Calculated properties

Cu₂SrSnSe₄ [#121] (pressure: 6 GPa) was studied in PET-OMAD-S (machine-learned potential), where its average volume per atom equals 21.2 Å³/atom. Hf2N [I41/amd] (+0.8% uniaxial strain along [110]) was studied in r2SCAN meta-GGA, where its average volume per atom equals 15.5 Å³/atom. Within HSE06 hybrid DFT, B2AsBi [R3m] (+2% uniaxial strain along [11-20]) is found to have a theoretical minimum direct band gap of 0.634 eV. Within HSE06 hybrid DFT, Ni₃P₂ [#115] (ε_[100] = +3%, uniaxial) is found to have an average volume per atom of 11.8 Å³/atom. Within vdW-DF-C09, CdZnSSe [#186] is found to have an average volume per atom of 24.0 Å³/atom. SnGePb4 [P-3m1] was studied in PET-OMAD-S (machine-learned potential), where its average volume per atom equals 36.8 Å³/atom. FePS4 [C2/m] was studied in r2SCAN-L (remark: doubtful: it includes the strain energy of another functional's geometry), where its formation energy per atom equals -0.35 eV atom⁻¹. Within r2SCAN meta-GGA, Ti₈Ge [#139] (+2% axial strain along [110] at fixed cross-section) is found to have a DOS within ~0.2 eV of EF of 1.162 states/eV per atom, a strain energy per atom of 2.914 meV per atom and a longitudinal stress in uniaxial tension (+) or compression (−) of 3.003 GPa. Pb5STe2Se2 [Imm2] (+1% uniaxial strain along [010]) was studied in HSE06 hybrid DFT, where its theoretical band gap equals 0.80 eV. Within PET-OMAD-S (machine-learned potential), Ti5W4Ir [P4/mmm] is found to have a frequency of the lowest Γ-point optical mode (negative values denote imaginary frequencies) of 42.52 1/cm. Within B1WC, C₂H₂N₂O [#62] (pressure: 2 GPa) is found to have a theoretical minimum direct band gap of 5.221 eV. Ga2Al4P5As [P3m1] (-4.5% biaxial strain in the (0001) plane) was studied in r2SCAN+D3(BJ), where its strain energy per atom equals 57.68 meV per atom and its mean in-plane stress (negative in compression) equals -10.43 GPa. C₁₄H₁₈Ag₂Cl₄N₂ [#12] was studied in PBEsol+D3(BJ) (remark: doubtful: it includes the strain energy of another functional's geometry), where its formation energy per atom equals -0.14 eV atom⁻¹. Hf9Cd3CN2 [P-3m1] was studied in r2SCAN meta-GGA, where its formation energy per atom equals -0.68 eV atom⁻¹. TaSiGe [#151] (ε_[0001] = -2.4%, uniaxial) was studied in DFT (PBEsol), where its DOS within ~0.2 eV of EF equals 0.335 states/eV per atom, its strain energy per atom equals 12.34 meV per atom and its longitudinal stress in uniaxial tension (+) or compression (−) equals -11.27 GPa. Within MACE-MPA-0 (machine-learned potential), Ta₂W₃C₂N₃ [#156] is found to have a frequency of the lowest Γ-point optical mode (negative values denote imaginary frequencies) of 50.19 1/cm. Within DFT (PBEsol), TiInF6 [R-3] (remark: doubtful) is found to have an average volume per atom of 14.4 Å³/atom. Within MACE-MPA-0 (machine-learned potential), NaSrSnNbO6 [F-43m] is found to have an average volume per atom of 13.4 Å³/atom. Cd₅Hg₃S₈ [#156] (biaxially strained by +1.6% in the (112̄0) plane) was studied in Stillinger-Weber (force field), where its average volume per atom equals 25.5 Å³/atom. Within PBEsol+DMFT, BaNi₂Ge [#194] is found to have a maximum dynamically screened moment of a d shell in the paramagnetic state of 0.070 Bohr magnetons, a maximum instantaneous local moment of a d shell of 0.949 Bohr magnetons and an effective mass enhancement of 1.266. NaCl-type tin monosulfide (pressure: 3 GPa) was studied in DFT (PBEsol), where its average volume per atom equals 22.7 Å³/atom. In experiments on SnS (Fm-3m) at ambient pressure, the volume is 24.39 Å³/atom (diffraction). Within PET-MAD-S 1.6 (machine-learned potential), Ag₂SbGaTe₄ [#42] is found to have an average volume per atom of 32.8 Å³/atom. Within SevenNet-l3i5 (machine-learned potential), Ni₂CuAl₅ [#3] is found to have an average volume per atom of 13.4 Å³/atom. Within r2SCAN+D3(BJ), alpha-tetrathiafulvalene (C₆H₄S₄) [#14] (pressure: 2 GPa) is found to have a unit-cell parameter a of 7.073 Å, a cell length b of 3.703 Å, a unit cell dimension c of 13.23 Å, a calculated density of 1.994 g cm⁻³, a ⟨dNN⟩ of 1.304 Å and a shortest C–X distance (X in the first shell) of 1.078 Å. When C6H4S4 (P21/c) is measured, a = 7.352, b = 4.018, c = 13.901 Å (single crystal, 290 K, single-crystal X-ray diffraction, on the paper's own axes). C16H24B2P2 [P-1] (at 1 GPa) was studied in rVV10, where its average volume per atom equals 8.7 Å³/atom. In experiments on C16H24B2P2 (P-1) at ambient pressure, the volume is 9.55 Å³/atom (99 K, diffraction). MnPtPd₂ [#123] was studied in DFT (PBEsol) (remark: doubtful), where its average band velocity magnitude at EF equals 3.034 10⁵ m/s. VN₂S₆ [#146] was studied in r2SCAN+rVV10, where its DOS within ~0.2 eV of EF equals 0.394 states/eV per atom. Within SOGGA, Sn3Br2I4 [P-3m1] (remark: doubtful: it includes the strain energy of another functional's geometry) is found to have a formation energy per atom of -0.76 eV atom⁻¹. Within DFT (PBEsol), Cs2RbZn12As9 [Cmmm] is found to have a formation energy per atom of -0.27 eV atom⁻¹. TiNbMoCu [#47] (biaxially strained by +1.5% in the (001) plane) was studied in SevenNet-l3i5 (machine-learned potential), where its average volume per atom equals 15.9 Å³/atom. Within r2SCAN meta-GGA, gamma-tellurium dioxide (ε_[001] = +2%, uniaxial) is found to have an average volume per atom of 15.8 Å³/atom. Measurements on unstrained TeO2 (P212121) find a volume of 15.23 Å³/atom (diffraction). Within DFT-LDA, γ-zirconium monohydride (biaxially strained by -0.8% in the (001) plane) is found to have a frequency of the lowest Γ-point optical mode (negative values denote imaginary frequencies) of 142.8 1/cm.